First-principles data

| Compound | Symmetry | System | expt. | Method | Remark | Result |
|---|---|---|---|---|---|---|
| CrCl2 | Pnnm | - | - | revPBE+D3 | D3 may have made this false; in its own antiferromagnetic order | net moment 0.0 μB/atom |
| Cd2SnO4 | Pbam | - | - | r2SCAN+D3 | - | energy of formation -1.6 eV/atom |
| Heusler Mn₂VAl | - | - | - | vdW-DF-cx | - | energy of formation -0.3 eV/atom |
| InSb2S4Cl | C2/m | - | - | DFT-PBE | - | energy of formation -0.5 eV/atom |
| Be₂C | Fm-3m | - | - | HSEsol | - | elastic constant C33 619 GPa; elastic constant C44 224 GPa; elastic constant C66 224 GPa |
| rock-salt SnTe | Fm-3m | - | band gap = 0.3 eV (0 K) | DFT (LDA) | - | computed band gap 0.0 eV |
| Mo₂S₃ | P2₁/m | - | - | r2SCAN-L | - | lattice constant a 6.148 Å; lattice constant b 3.217 Å; lattice constant c 8.724 Å; cell angle β 102.59 degrees |
| Ba₃Dy₂P₄S₁₆ | Pbcn | - | a = 19.112, b = 10.265, c = 12.602 Å (293 K, diffraction, on the paper's own axes) | DFT-PBEsol | - | lattice constant a 18.908 Å; lattice constant b 10.194 Å; lattice constant c 12.507 Å |
| orthorhombic SiSe₂ | Ibam | - | - | DFT-HSE06 | - | computed least direct gap 3.47 eV |
| rock-salt KCl | Fm-3m | - | bulk modulus = 17.5 GPa (295 K) | vdW-DF3-opt2 | - | bulk modulus 20 GPa |
| C15 ZrCr2 | Fd-3m | - | volume = 15.65 Å³/atom (diffraction) | DFT-r2SCAN | - | volume 17 Å³/atom |
| A15 Cr₃Si | - | - | C44 = 128.7 GPa (single crystal, ultrasonic wave speeds) | optB88-vdW | - | elastic constant C33 472 GPa; elastic constant C44 134 GPa; elastic constant C66 134 GPa |
| Cs | Fm-3m | - | - | vdW-DF3-opt2 | - | lattice constant a 7.498 Å |
| NiCO₃ | R-3c | - | formation enthalpy = -664 kJ/mol (298 K) | DFT-PBEsol | - | energy of formation -1.2 eV/atom |
| parascandolaite (KMgF₃) | - | - | - | revPBE | the highest of several | LO phonon at Γ 488 cm⁻¹ |
| AgAsSe2 | R-3m | on the r2SCAN structure | AgAsSe2 (rocksalt (B1), Fm-3m): band gap = 0.9 eV | DFT-HSE06 | - | computed band gap 0.4 eV |